Calculated properties

alpha2-AlTi₃ / SevenNet-l3i5 (machine-learned potential) / formation energy -0.3 eV per atom; vs observed: formation enthalpy = -96 kJ/mol
CSZr₂ MAX phase, P substituting for S (P_S), 1/8 substitution / PBEsol / density of states within about 0.4 eV of the Fermi level 0.210 states/eV per atom
Mg₃S₂Se₂Zn [No. 42] / PBEsol / formation energy -1.2 eV per atom
CNNbW [No. 25], neutral missing W atom (V_W), periodic cell with 32 atoms / PBE / density of states within about 0.4 eV of the Fermi level 0.283 states/eV per atom
Cu2As [P4/nmm], (100) surface, 5.6 Å film / r2SCAN / density of states within about 0.2 eV of the Fermi level 0.571 states/eV per atom
Cd5STe4 [Cm], neutral S interstitial, 30-atom cell / r2SCAN / largest shift of a host atom 1.054 Å
CdIn₄O₈Zn [No. 216] / HSE06@PBE / calculated band gap 2.6 eV
AlGa2As3 [P3m1], (11-20) surface, 6.0 Å film / PBEsol / surface energy 0.8 J/m²
WMoSe3Te [P3m1], Sb substituting for Te (next to 3 Mo), 1 in 6 / PBE (remark: doubtful: it includes the strain energy of another functional's geometry) / substitution energy 1.1 eV
As₂Ga₅PSb₂(11-20) surface [No. 160], 6.2 Å thin film / PBEsol / mean distance to the nearest neighbour 2.458 Å / distance between the film's outermost nuclei 4.921 Å / shortest distance between two atoms 2.323 Å
Si₆Ta₂W(001) surface [No. 21], 13.1 Å thin film / PBEsol / density of states within about 0.2 eV of the Fermi level 0.574 states/eV per atom
MnTe₂Zn(10-10) surface [No. 164], 3.6 Å thin film / LDA / work function 4.8 eV
wurtzite GaN, neutral missing N atom (V_N), 36-atom host supercell, Ga-rich regime / PBE (remark: doubtful: it includes the strain energy of another functional's geometry) / formation energy 2.6 eV
zinc-blende AlP [F-43m], (110) surface, 17.4 Å film / PBE / ionization energy 5.7 eV
Al₂EuGa₂ [No. 139] / PBE / density of states within about 0.4 eV of the Fermi level 0.768 states/eV per atom / spin polarisation near the Fermi level 52.20 % / largest spin moment on one atom 6.550 μB
BaTiO3 [Pm] / HSE06 / calculated widest gap near the Fermi level 3.238 eV / calculated gap between filled and empty levels 3.238 eV; vs observed: BaTiO3 (P4mm): band gap = 3.3 eV (n-type)